Compound & Symmetry & System & Theory & Result & expt. \\
\hline
MgCdSSe & #160 & -0.75% uniaxial deformation along [0001] & LDA & calculated band gap E$_g$ 1.16 eV & - \\
ilmenite-type MgGeO3 & R-3 & R-3 order with 25% unlike pairs & rigid-ion Morse (force field) & average volume per atom 9.9 Å³ per atom & MgGeO3 (R-3): volume 9.67 Å³/atom (diffraction) \\